DFT results

La2AgAuIn2Ga4 (space group C2), +0.8% biaxial strain in the (001) plane by PBEsol → lowest zone-center optical phonon frequency (negative if imaginary) 44.38 cm^-1
AgAlTe2 (space group I-42d), +1.6% biaxial strain in the (110) plane by r²SCAN → E_strained − E_unstrained 3.761 meV per atom, average in-plane normal stress (+ tensile, − compressive) 1.219 GPa
Ta₃W₂Co (space group No. 123) by PBEsol → single-crystal elastic constant C33 402.9 GPa, single-crystal elastic constant C44 67.52 GPa, Poisson's ratio from the Hill-averaged bulk and shear moduli 0.356, longitudinal wave speed cL in a polycrystal 4.600 km s⁻¹, polycrystalline shear wave velocity 2.175 km s⁻¹, θD from elastic constants 291.0 K
Mo6GeSi2 (space group P-62m) by PBEsol → phonon contribution to the basal-plane electrical resistivity at 300 K 151.1 micro-ohm cm, phonon-limited resistivity along the c axis at 300 K 54.17 micro-ohm cm, electron-phonon coupling constant λ 0.847, electron mean free path at 300 K 2.301 nm
CsAlSe₃ (space group No. 9) by B3LYP → θD from elastic constants 109.7 K
CGa₄Cl₆O (space group No. 160) by rVV10 → hole effective mass (harmonic mean over directions) 1.123 m_0
Cu₂HgGeS₂Te₂ (space group No. 5) by MACE-MPA-0 (machine-learned potential) → heat of formation -0.21 eV per atom
Nb (space group Fddd), at 9 GPa by GFN1-xTB (tight binding) (remark: without LO-TO splitting) → maximum zone-center phonon frequency (no LO-TO splitting) 210 cm^-1
Cu4As (space group I4/m) by PBEsol → average volume per atom 12.3 Å^3/atom
Mg₄TaPN₆ (space group No. 8) by rVV10 (remark: doubtful: it includes the strain energy of another functional's geometry) → heat of formation -1.09 eV per atom
CaZnO₂ (space group No. 62) by PBEsol → electron effective mass 0.34 m_0
RbMgCsF₄ (space group No. 107) by PBEsol → single-crystal elastic constant C13 20.23 GPa, single-crystal elastic constant C33 48.27 GPa, single-crystal elastic constant C44 10.61 GPa, Poisson's ratio from the Hill-averaged bulk and shear moduli 0.289, longitudinal wave speed cL in a polycrystal 3.717 km s⁻¹, polycrystalline shear wave velocity 2.024 km s⁻¹
aluminum thiophosphate (space group No. 82) by rev-vdW-DF2 → average volume per atom 22.0 Å^3/atom; vs experiment: AlPS4 (P222): volume 23.99 Å³/atom (diffraction)
YCuSn (space group No. 129) by r2SCAN+SOC → average DOS within approximately ±0.2 eV of the Fermi level 0.290 states/eV per atom
chalcostibite copper antimony disulfide by HSE06 (remark: without LO-TO splitting) → maximum zone-center phonon frequency (no LO-TO splitting) 349 cm^-1; vs experiment: CuSbS2 (chalcostibite, Pnma): highest zone-centre phonon 335 cm⁻¹ (film, Raman)
Zr₆Zn₄InSn (space group No. 139) by r²SCAN → heat of formation -0.34 eV per atom